Calculated properties

Au₃ZnTa₄Zr₄ [I4mm, tetragonal] by MACE-MPA-0 (machine-learned potential) => volume 19.2 Å³ per atom
Al₂ZnSrO₅ [C2, monoclinic] by optB88-vdW => volume 12.4 Å³ per atom
AgHS [Aem2, orthorhombic], under biaxial strain of -1.5% in the (100) plane by DFT (LDA) (remark: doubtful: it relaxed to a cell whose proportions differ from the given one's by over 8%) => volume 16.7 Å³ per atom
ZrCaO₃ [R3c, rhombohedral] by DFT (r2SCAN) => volume 13.2 Å³ per atom [expt.: ZrCaO3 (Pm-3m): volume = 12.99 Å³/atom (diffraction)]
BaPtGa3 [I4mm] by r2SCAN+D3(BJ) => volume 21.4 Å³ per atom
Mg₂SiO₄ [I4̄2d, tetragonal] by r2SCAN+D3(BJ)-ATM => volume 10.9 Å³ per atom [expt.: Mg2SiO4 (Pnma): volume = 10.37 Å³/atom (295 K, diffraction)]
Nb5In3 [Cmmm] by DFT (r2SCAN) => volume 19.1 Å³ per atom
Si₂CGe [Pmn2₁, orthorhombic], -1.2% [010] uniaxial strain by DFT (LDA) => volume 14.2 Å³ per atom